First-principles data

1. O'3-sodium nickel dioxide (space group C2/m, No. 12): PBE0 average volume per atom 10 Å3/atom [experiment: volume 9.98 Å³/atom (diffraction)]
2. C14 TiCr<sub>2</sub>: MS2 K<sub>0</sub> 216 GPa [experiment: bulk modulus 159 GPa (C14)]
3. baddeleyite (zirconium(IV) oxide): r2SCAN0 E<sub>form</sub> -3.8 eV per atom [experiment: formation enthalpy -259 kcal/mol (monoclinic, 298 K)]
4. LiYbW<sub>2</sub>O<sub>8</sub> (space group P2/c, No. 13): r2SCANh net spin moment 0.1 μ_B/atom
5. alpha-beryllium dibromide: vdW-DF2 unit cell dimension a 5.648 Å, b lattice parameter 10.600 Å, c-axis lattice parameter 5.699 Å [experiment: a = 5.569, b = 10.405, c = 5.543 Å (diffraction, on the paper's own axes)]
6. full-Heusler Co<sub>2</sub>FeSi: AM05 E<sub>form</sub> -0.4 eV per atom [experiment: formation enthalpy -154 kJ/mol (powder, 298 K, high-temperature direct synthesis calorimetry)]
7. SrMgSnSe<sub>4</sub> (space group Fdd2, No. 43): PBEsol average volume per atom 28 Å3/atom [experiment: volume 28.47 Å³/atom (293 K, diffraction)]
8. cobaltous carbonate (space group R-3c, No. 167): r²SCAN elastic constant C<sub>66</sub> 73.6 GPa
9. monoclinic nickel diphosphide (space group C2/c, No. 15): revPBE+D3 (remark: D3 may have made this false) E<sub>form</sub> -0.5 eV per atom [experiment: formation enthalpy -30.9 kcal/mol (298 K)]
10. rock-salt sodium bromide: r2SCAN+D3 highest zone-center phonon frequency with LO-TO splitting 215 cm-1, longitudinal optical phonon frequency at the Γ point 215 cm-1 [experiment: zone-centre LO phonon 201 cm⁻¹ (at 77 or 295 K)]
11. chromium(III) oxide chloride (space group Pmmn, No. 59): PBEsol average volume per atom 16 Å3/atom
12. RbCuZrSe3 (space group Cmcm): LAK computed E<sub>g</sub> (direct) 0.63 eV [experiment: band gap 0.95 eV (diffuse reflectance)]
13. cubic ceric oxide: r2SCAN+D3 (remark: without LO-TO splitting) ω<sub>max</sub>(Γ) 440 cm-1 [experiment: highest zone-centre phonon 464 cm⁻¹ (cubic fluorite, ceramic, 300 K, Raman scattering)]
14. gallium chloride (space group C2/m, No. 12): SCAN unit cell dimension a 12.251 Å, b lattice parameter 6.858 Å, c-axis lattice parameter 7.096 Å, lattice angle β 126.31 °
15. chromium tetraphosphide (space group C2/c, No. 15): rev-vdW-DF2 speed of sound for longitudinal waves 8.24 km/s, transverse acoustic velocity 5.12 km/s, Debye temperature θ<sub>D</sub> 673 K
16. α-aluminum(III) oxide: r²SCAN speed of sound for longitudinal waves 10.9 km/s, transverse acoustic velocity 6.43 km/s, Debye temperature θ<sub>D</sub> 1038 K [experiment: longitudinal speed of sound 11 km/s (corundum, mean value for mineral), transverse speed of sound 6.4 km/s (300 K, isotropic average from single-crystal moduli), Debye temperature 1030 K (hexagonal)]
17. inverse perovskite barium lithium fluoride: r2SCAN+D3 unit cell dimension a 3.964 Å [experiment: a = 3.995 Å]
18. chalcopyrite copper iron disulfide, r²SCAN-relaxed geometry: G0W0@r2SCAN+U with spin-orbit coupling computed band gap 1.1 eV [experiment: band gap 0.53 eV (chalcopyrite)]
19. dreyerite (bismuth vanadium tetraoxide): r²SCAN K<sub>0</sub> 124 GPa [experiment: BiVO4 (C2/c): bulk modulus 150 GPa]
20. almandine (Fe<sub>3</sub>Al<sub>2</sub>Si<sub>3</sub>O<sub>12</sub>): r2SCAN+U average volume per atom 10 Å3/atom [experiment: volume 9.54 Å³/atom (100 K, diffraction)]
21. cryolite-type potassium hexafluoroyttrate (space group P2<sub>1</sub>/c, No. 14): HSE06+D3 computed band gap 8.8 eV
22. sodium trihydrogen selenite (space group P2<sub>1</sub>/c, No. 14), r²SCAN-relaxed geometry: G0W0 and the Bethe-Salpeter equation, for the lowest exciton, which may be dark or indirect (remark: estimated for the indirect exciton, with the direct one at 5.72 eV) computed optical bandgap (E<sub>g</sub>^opt) 5.57 eV [experiment: optical gap 4.95 eV (α, single crystal, 293 K, optical absorption edge)]
23. CsYTe<sub>3</sub>O<sub>8</sub> (space group R-3, No. 148): HSE06 computed band gap 4.7 eV
24. AlB2-type vanadium diboride (space group P6/mmm, No. 191): rVV10 net spin moment 0.0 μ_B/atom
25. Heusler Mn2VGa (space group Fm-3m): vdW-DF2 average volume per atom 13 Å3/atom [experiment: volume 14.15 Å³/atom (diffraction)]
26. titanium monoboride (space group Pnma, No. 62): r2SCAN+D4 net spin moment 0.0 μ_B/atom
27. monoclinic dicopper tin trisulfide: SCAN E<sub>form</sub> -0.4 eV per atom [experiment: formation enthalpy -263.8 kJ/mol (powder, measured enthalpy of 2CuS + SnS reaction)]
28. dineodymium tritelluride (space group Pnma, No. 62): MS2 average volume per atom 32 Å3/atom [experiment: volume 31.72 Å³/atom (153 K, diffraction)]
29. Na<sub>3</sub>Li(SO<sub>4</sub>)<sub>2</sub>·6H<sub>2</sub>O (space group R3c, No. 161): PBE0 unit cell dimension a 8.455 Å, c-axis lattice parameter 30.338 Å [experiment: a = 8.44, c = 30.19 Å]
30. Ba2GdInSe5 (space group Cmc21): B3LYP computed E<sub>g</sub> (direct) 2.38 eV [experiment: band gap 2.24 eV (diffuse reflectance)]
31. mercury(II) telluride (space group F-43m, No. 216): r2SCAN+rVV10 zone-center transverse-optic mode frequency ω<sub>TO</sub> 106 cm-1 [experiment: zone-centre TO phonon 14.6 meV (zincblende, 4 K)]
32. orthorhombic perovskite sodium trifluoromanganate: RPBE (remark: in its own antiferromagnetic order) net spin moment 0.0 μ_B/atom